- CuB4As3S2 (I-4m2): r²SCAN bulk modulus B<sub>0</sub> 130 GPa
- CuTa<sub>3</sub>O<sub>8</sub> (No. 14): r²SCAN net magnetic moment μ 0.0 μ_B/atom
- Sc<sub>7</sub>Ti<sub>2</sub>TaN<sub>10</sub> (No. 10), (10-3) surface plane: r²SCAN E<sub>vac</sub> − E<sub>F</sub> 2.3 eV
- BeTe (No. 216): r²SCAN density 4.99 g/cm3, signed distance to the hull of all other phases (positive above) -469 meV per atom; vs lab value: density 5.09 g/cm³
- L12 FeNi3 (Pm-3m): r2SCAN, at 300 K with vibrations mean atomic volume at room temperature (r²SCAN, lattice vibrations included) 10.97 Å3/atom; vs lab value: volume 11.14 Å³/atom (diffraction)
- Sr<sub>5</sub>V<sub>3</sub>O<sub>13</sub> (No. 147), temperature: 300: Boltzmann equation in r2SCAN r2SCAN average phonon linewidth-to-frequency ratio at room temperature 8.4 %
- La<sub>2</sub>ScCu<sub>3</sub>Sb<sub>4</sub> (No. 122): r²SCAN bulk modulus B<sub>0</sub> 75 GPa
- Ni5MnTi2O12 (R3): r2SCAN+U net magnetic moment μ 0.0 μ_B/atom
- Bi<sub>4</sub>Te (No. 164): GGA-PBEsol net magnetic moment μ 0.0 μ_B/atom
- Nb<sub>6</sub>InBi (No. 200): r²SCAN heat of formation 0.0 eV/atom
- AgInSi<sub>2</sub>Sb<sub>4</sub> (No. 121): r2SCAN+rVV10 average volume per atom 30 Å3/atom
- In<sub>2</sub>TaW<sub>3</sub>O<sub>12</sub> (No. 224): r2SCAN+rVV10 E<sub>p</sub>,mid/E<sub>p</sub>,max of the three principal plasma energies 1, integrated solar absorptance A<sub>sol</sub> of an optically flat surface 57 %, T<sub>vis</sub> (daylight, 200 nm thick film) 2 %, −Re(ε)/Im(ε) at a wavelength of 555 nm 0.00, optical reflectivity at a wavelength of 555 nm 21 %, difference in %R between polarizations (λ = 555 nm) 0 points